PET-OMAD-S (machine-learned potential) gives Br₆NiSr (R-3) a volume of 27.6 Å³ per atom.
PET-OMAD-S (machine-learned potential) predicts that AlB₂P₂Sb (P3m1) has a volume of 16.5 Å³ per atom.
As measured, NbS (P63/mmc) at ambient pressure has a volume of 15.42 Å³/atom (diffraction). DFT (LDA) gives NiAs-type NbS (P = 5 GPa) a volume of 14.6 Å³ per atom.
PET-OMat-S (machine-learned potential) predicts that ordered Ti₃Mo₀.₅W₀.₅Fe₂ (I4/mmm) has a volume of 14.0 Å³ per atom.
MEAM (force field) predicts that Cr₂Mn (C2/m) ((010) plane strained biaxially by -1.5%) has a volume of 12.0 Å³ per atom.
DFT-PBEsol predicts that Au₄Pb (I4/m) has a volume of 19.4 Å³ per atom.
PET-OMat-S (machine-learned potential) predicts that Ta5V3N6 (C2/m) has a volume of 11.2 Å³ per atom.
HSE06+D3(BJ) predicts that BrHILu (P-3m1) has a volume of 22.2 Å³ per atom.
DFT-r2SCAN predicts that Co3Ru3Al5Ge (Cmm2) has a volume of 12.4 Å³ per atom.
DFT-HSE06 predicts that HfCr3Al2C2 (P3m1) has a volume of 12.0 Å³ per atom.
PET-OMAD-S (machine-learned potential) gives Cd₄PbS₃Se₂ (R3m) a volume of 27.6 Å³ per atom.
As measured, Cu2O (Pn-3m) has a volume of 12.97 Å³/atom (diffraction). SevenNet-l3i5 (machine-learned potential) predicts that Cu₂O (P4₂/mnm) has a volume of 11.8 Å³ per atom.
r²SCAN+D3(BJ) predicts that S₅Sb₆Se (P1) has a volume of 27.2 Å³ per atom.
DFT-PBEsol predicts that Au₅Zn (P-62m) (-0.5% uniaxial deformation along [0001]) has a volume of 16.8 Å³ per atom.
PET-MAD-S 1.6 (machine-learned potential) predicts that CuGe₂Mg₄Pd (P-6m2) (-1% uniaxial deformation along [1-100]) has a volume of 17.7 Å³ per atom.
DFT-HSE06 predicts that AgAlSiTe₄ (I-4) has a volume of 31.0 Å³ per atom.
As measured, O3SnSr (Pnma) has a volume of 13.13 Å³/atom (diffraction). SOGGA11 gives O₃SnSr (R-3) a volume of 15.6 Å³ per atom.
DFT-PBEsol predicts that HfLaNO₂ (Pmma) has a volume of 13.8 Å³ per atom.
MACE-MPA-0 (machine-learned potential) gives Co₃Ni₂Pd₂ (C2/m) a volume of 12.4 Å³ per atom.
SevenNet-l3i5 (machine-learned potential) predicts that Mn4Fe2Pd2CoNi3 (I4mm) has a volume of 13.1 Å³ per atom.
Experimentally, unstrained O3RuSr (Pnma) has a volume of 12.08 Å³/atom (diffraction). PET-OMat-S (machine-learned potential) gives tetragonal perovskite O₃RuSr (I4/mcm) ((100) plane strained biaxially by +1.2%) a volume of 12.6 Å³ per atom.
DFT-PBEsol predicts that In₃Pd₂ (P-3m1) ((10-10) plane strained biaxially by -3%) has a volume of 19.1 Å³ per atom.
rVV10 predicts that Nb4Se3S5 (Cm) (Cm order with 58% unlike pairs) has a volume of 21.0 Å³ per atom.
DFT-r2SCAN predicts that CuIr₃La₂Zn₄ (P-4m2) has a volume of 18.4 Å³ per atom.